Simulation summary

According to PBEsol, PdGa5 (I4/mcm, No. 140) has an atomic volume of 17.0 Å^3/atom. As measured, it has a volume of 17.33 Å³/atom (diffraction).

According to PBEsol, bcc Fe (Im-3m, No. 229) (uniaxial strain ε = -1.6% along [111]) has an atomic volume of 10.7 Å^3/atom. Experiment gives unstrained Fe (Im-3m) a volume of 11.78 Å³/atom (298 K, diffraction).

According to PBEsol, SnSi7C3Ge5 (R3m) has an atomic volume of 17.6 Å^3/atom.

At the MS-B86bl level, Ta2Pd4Au3 (C2/m, No. 12) shows an atomic volume of 15.8 Å^3/atom.

According to SOGGA11, Cu2Ag6In (Immm, No. 71) has an atomic volume of 17.7 Å^3/atom.

According to PET-OMat-S (machine-learned potential), CuInSe2 (C2/m) has an atomic volume of 21.4 Å^3/atom. Experimentally, CuInSe2 (I-42d) has a volume of 24.29 Å³/atom (diffraction).

At the r2SCAN level, MoPt3Si5 (P3m1, No. 156) shows an atomic volume of 16.3 Å^3/atom.

At the HSE06 level, In2TiF6 (P-3m1, No. 164) shows an atomic volume of 16.9 Å^3/atom.

At the r2SCAN level, wurtzite ZnS (P63mc) shows an atomic volume of 19.4 Å^3/atom. In the lab, it shows a volume of 19.81 Å³/atom (diffraction).

According to PET-MAD-S 1.6+D3(BJ) (machine-learned potential), M'-LuTaO4 (P2/c) (+1.5% biaxial strain in the (010) plane) has an atomic volume of 11.9 Å^3/atom. As measured, unstrained LuTaO4 (P2/c) has a volume of 11.92 Å³/atom (diffraction).

According to r2SCAN+D3(BJ), HfZr2S3Se3 (R3, No. 146) (uniaxial strain ε = -1.5% along [11-20]) has an atomic volume of 23.7 Å^3/atom.

According to PBEsol, Ba2PdNiSb2 (P-6m2, No. 187) (+2.4% biaxial strain parallel to (0001)) has an atomic volume of 28.9 Å^3/atom.

At the PBEsol level, Ni2CuSn (Fm-3m) (-1% biaxial strain in the (111) plane) shows an atomic volume of 12.6 Å^3/atom. In the lab, unstrained Ni2CuSn (Fm-3m) shows a volume of 13.05 Å³/atom (diffraction).

According to r2SCAN+D3(BJ), C16H48Ge4Tl2P2 (P-1, No. 2) (remark: doubtful: the cell isn't fully relaxed) has an atomic volume of 10.2 Å^3/atom.

According to rev-vdW-DF2, GeH3Cl (Cmc2_1, No. 36) (pressure: 4 GPa) has an atomic volume of 12.6 Å^3/atom.

At the PBEsol level, Hf5TaSiC3 (P3m1, No. 156) shows an atomic volume of 15.6 Å^3/atom.

At the PBEsol+D3(BJ) level, Ag3NbSe2Te2 (Fmm2, No. 42) (remark: doubtful: it relaxed to a cell whose proportions differ from the given one's by over 8%) shows an atomic volume of 23.1 Å^3/atom.

According to r2SCAN, epsilon-FeSi (P2_13, No. 198) has an atomic volume of 10.7 Å^3/atom.

According to PET-OMat-S (machine-learned potential), Rh4AuSn3 (P4/mmm, No. 123) has an atomic volume of 16.9 Å^3/atom.

At the HSE06 level, Ti2NbNi3Cu3Al3 (Imm2, No. 44) (pressure: 20 GPa) shows an atomic volume of 11.9 Å^3/atom.

At the LDA level, In5NP2As2 (R3m, No. 160) shows an atomic volume of 23.9 Å^3/atom.

At the PBEsol level, Ba2ScBiN6 (P4/mmm, No. 123) (uniaxial strain ε = +1.6% along [110]) shows an atomic volume of 15.8 Å^3/atom.

According to r2SCAN-L, B2PAs (R3m, No. 160) (+2.4% biaxial strain parallel to (10-10)) has an atomic volume of 13.2 Å^3/atom.

According to PET-OMat-S (machine-learned potential), SrMg3PbN4 (Cm, No. 8) has an atomic volume of 15.1 Å^3/atom.